{"formula": "As2Te5", "sg": "Fdd2", "xc": "PBEsol", "volume [Å³/atom]": 37.1}
{"formula": "CaCd2ZnTe4", "sg": "R3m", "xc": "r2SCAN+D4", "calculated smallest direct gap [eV]": 1.316}
{"formula": "TaMo7", "sg": "Cmmm", "xc": "r2SCAN", "lattice constant a [Å]": 6.330, "lattice constant b [Å]": 8.973, "lattice constant c [Å]": 4.476, "density [g/cm³]": 11.14, "mean distance to the nearest neighbour [Å]": 2.737}
{"formula": "ordered In0.25Ga0.25Al0.5P", "sg": "Cm", "case": "biaxially strained by -4.5% in the (001) plane", "xc": "r2SCAN", "lattice constant a [Å]": 12.50, "lattice constant b [Å]": 3.762, "lattice constant c [Å]": 7.043, "density [g/cm³]": 3.668, "mean distance to the nearest neighbour [Å]": 2.336, "shortest distance from In to its first shell of neighbours [Å]": 2.475}
{"formula": "ordered In0.5Ga1.5Te5", "sg": "Cm", "xc": "r2SCAN+D3(BJ)", "highest zone-centre vibration of the computed cell [cm⁻¹]": 249.0, "energy of mixing from In2Te5 and Ga2Te5 in the Cc structure [meV/atom]": 5.385}
{"formula": "AlB2-type manganese diboride", "sg": "P6/mmm", "experiment": "volume 7.92 Å³/atom (diffraction)", "xc": "OFR2", "volume [Å³/atom]": 7.6}
{"formula": "TeOBr2I2", "sg": "C2/m", "xc": "r2SCAN+rVV10", "mean distance from the Te site to its 2 nearest neighbours [Å]": 2.023}
{"formula": "LiBGeO4", "sg": "I-4", "experiment": "volume 9.99 Å³/atom (diffraction)", "xc": "PBEsol", "volume [Å³/atom]": 10.0}